When Cu2ZnSnS4 (I-4) is measured, the formation enthalpy is -467.6 kJ/mol. When the copper zinc tin sulfide Cu2ZnSnS4 (#40) is calculated with PBEsol, the formation energy from the elements is -0.41 eV per atom. We ran r²SCAN on the barium silver iridium fluoride BaAg2IrF8 (#10) and found that its formation energy from the elements is -2.14 eV per atom. When the sodium zinc aluminum selenide NaZn2AlSe4 (#121) is calculated with PET-OMat-S (machine-learned potential), the formation energy from the elements is -0.84 eV per atom. When intermetallic FeMnPt4Ni4 (#99) is calculated with r²SCAN (remark: not the ground state), the formation energy from the elements is -0.22 eV per atom. When the potassium nickel gallium fluoride KNiGaF6 (#149) is calculated with LAK (remark: doubtful: it includes the strain energy of another functional's geometry), the formation energy from the elements is -2.93 eV per atom. We ran PBEsol on intermetallic Cu2CoAl3 (#123) and found that its formation energy from the elements is -0.35 eV per atom. We ran SOGGA on FeNiSe (P-3m1) (remark: doubtful: it includes the strain energy of another functional's geometry) and found that its formation energy from the elements is -0.10 eV per atom. We ran PET-OMAD-S (machine-learned potential) on the hafnium vanadium carbide Hf2V7C6 (#1) and found that its formation energy from the elements is -0.56 eV per atom. We ran PET-MAD-S 1.6 (machine-learned potential) on Al2 As3 In2 Sb1 (#65) and found that its formation energy from the elements is -0.10 eV per atom. We ran r²SCAN on the yttrium nitride Y3N2 (#166) and found that its formation energy from the elements is -1.53 eV per atom. When C2 Nb2 Si1 Ta2 (#160) is calculated with r²SCAN, the formation energy from the elements is -0.49 eV per atom. When intermetallic Lu2Pt2In (#127) is calculated with PBEsol, the formation energy from the elements is -1.06 eV per atom.